Simulation summary

Hf$_2$CoN$_2$ (0 0 1) (I4/mmm), 17.4 Å film / rMS-RPBEl / density of states within about 0.2 eV of the Fermi level: 0.371 states/eV per atom
Heusler FeCo2Ge (Fm-3m), Zn substituting for Fe, 1 in 8 / PBEsol / substitution energy: -0.25 eV
ScSnO$_2$ (R$\bar{3}$m), neutral Sn$_\text{i}$ defect, 28-atom cell / r2SCAN / largest shift of a host atom: 0.965 Å
Mo$_3$VSe$_5$Te$_3$ (Pm) / PBEsol+DMFT / largest lasting moment of a d shell in the paramagnet: 0.380 μB / largest instantaneous moment of a d shell: 1.873 μB / mass enhancement of the quasiparticles: 1.254
ordered Cd$_{0.8}$Zn$_{0.2}$Se$_{0.4}$Te$_{0.6}$ (11$\bar{2}$0) (R3m), 4.4 Å film / r2SCAN / ionization energy: 5.78 eV
Mg$_2$PtPd$_3$ (1 0 0) (Cmmm), 4.0 Å film / r2SCAN / theoretical band gap: 0.00 eV
BaMn$_2$Bi$_2$ (I4/mmm), Sb$_\text{Bi}$ defect, 1 in 10 / HSE06 (remark: not the ground state) / net spin moment of the cell: 49.24 μB / largest spin moment on one atom: 4.485 μB
PtPd$_2$Au (11$\bar{2}$0) (C2/m), 8.3 Å film / r2SCAN / surface energy: 1.72 J/m2
NbPd$_{14}$Ag (P4/mmm), Pt$_\text{Pd}$ defect (site 1 of 5), 1 in 28 / MS1 (remark: doubtful: it includes the strain energy of another functional's geometry) / substitution energy: -0.09 eV
TiPt2 (Immm), (010) surface, 9.4 Å film / HSE03+SOC / work function: 4.55 eV
ZrTi2GeO8 (Cmm2), (010) surface, 9.9 Å film / LDA / electron affinity: 6.34 eV
La3B4 (Immm) / PBEsol / density of states within about 0.2 eV of the Fermi level: 0.683 states/eV per atom / shear modulus (Hill average): 24.15 GPa / Young's modulus (Hill average): 63.75 GPa / Poisson's ratio (Hill average): 0.320 / longitudinal speed of sound in a polycrystal: 3.962 km/s / transverse speed of sound in a polycrystal: 2.038 km/s
ZrCuGe2 (P4/nmm), Ni substituting for Cu, 1 in 8 / PBEsol / density of states within about 0.4 eV of the Fermi level: 0.426 states/eV per atom
Al$_2$B$_3$P$_4$As (11$\bar{2}$0) (R3m), 5.2 Å film / HSE06 (remark: doubtful: the cells may differ in a second way, such as a distortion that only some of them made, so their differences needn't come from the stated change) / electron affinity: 5.05 eV
TiNiCuAl (1 1 0) (F$\bar{4}$3m), 10.4 Å film / PBEsol / density of states within about 0.2 eV of the Fermi level: 0.669 states/eV per atom
alpha-NaVO$_3$ / HISS / theoretical widest gap near the Fermi level: 5.891 eV / theoretical gap between filled and empty levels: 5.891 eV; vs expt.: band gap = 3.1 eV (powder, 295 K, diffuse reflectance)
AgCu$_5$ (0 1 0) (Cmmm), 10.9 Å film / HISS / theoretical band gap: 0.00 eV
Hf$_5$Si$_3$ (P6$_3$/mcm) / HSE06 / density of states within about 0.4 eV of the Fermi level: 0.359 states/eV per atom
ordered Cs$_{0.5}$K$_{0.5}$HfTe$_2$ (Pm) / LDA / density of states within about 0.4 eV of the Fermi level: 0.506 states/eV per atom
NiCu$_2$Al (I4/mmm), Ge$_\text{Al}$ defect, 20% Ge / r2SCAN (remark: doubtful: the k-mesh, or the interpolation on it, may be too coarse) / lattice constant a: 3.499 Å / lattice constant c: 7.643 Å
ordered SrPd$_2$Ge$_{1.5}$Si$_{0.5}$ (P$\bar{4}$m2), Cu$_\text{Pd}$ defect (site 3 of 3), 1 in 16 / HSEsol / density of states within about 0.4 eV of the Fermi level: 0.378 states/eV per atom
Sc3SeS2 (Immm), (100) surface, 5.5 Å film / r2SCAN / surface energy: 1.02 J/m2
Cd2ZnSSe2 (P3m1) / HSE06 / volume: 25.8 Å³/atom
ordered W$_{0.5}$Mo$_{1.5}$C (P2), neutral V$_\text{Mo}$ defect (site 1 of 3), 24-atom cell / r2SCAN / density of states within about 0.4 eV of the Fermi level: 0.496 states/eV per atom